crystal, symmetry, system, method, calculated lowest direct bandgap [eV], measured
zinc-blende BP, F-43m, "+2.4% uniaxial strain along [001], other dimensions held", GW (G0W0 from PBE), 4.178, "BP (F-43m): smallest direct gap 4.25 eV (film, photo- and electroreflectance)"
marcasite FeS2, -, uniaxial [001] strain of +3%, HSE06, 2.558, -
wurtzite ZnO, P6_3mc, ε_biax = +1.6% in the (0001) plane, PBE0@PBE, 3.284, "unstrained ZnO (wurtzite, P63mc): band gap 3.37 eV (bulk)"
B2AsSb, P-4m2, ε_biax = +1% in the (100) plane, HSE06@PBE, 1.386, -
BN, P-6m2, -, LDA, 4.309, "BN (hexagonal (h-BN), P63/mmc): smallest direct gap 6.45 eV (film, doped, 300 K, photocurrent excitation spectroscopy)"
rhombohedral AlLaO3, R-3c, pressurized to 6 GPa, HSE06@PBE, 5.673, "AlLaO3 (R-3c) at ambient pressure: band gap 5.6 eV (single crystal, optical measurement)"
Mg2SrN2, P-3m1, ε_biax = +1.6% in the (0001) plane, GW (G0W0 from PBEsol), 2.667, -
hexagonal La2O3, P-3m1, -, GW (G0W0 from PBE), 5.503, "La2O3 (C-form, Ia-3): optical gap 5.6 eV (film, onset of strong absorption, UV absorption edge)"
AlBNP, P3m1, ε_biax = +2.4% in the (0001) plane, HSE06@PBE, 2.034, -
hexagonal GaInO3, P6_3/mmc, pressurized to 6 GPa, GW (G0W0 from PBE), 3.474, "GaInO3 (β-Ga2O3 type, C2/m) at ambient pressure: band gap 3.3 eV (approximate)"
rock-salt BaS, Fm-3m, -, HSE06, 3.218, "smallest direct gap 3.94 eV (NaCl structure, 2 K, at X)"
GaYN2, P-4m2, ε_biax = +0.75% in the (110) plane, PW91, 1.638, -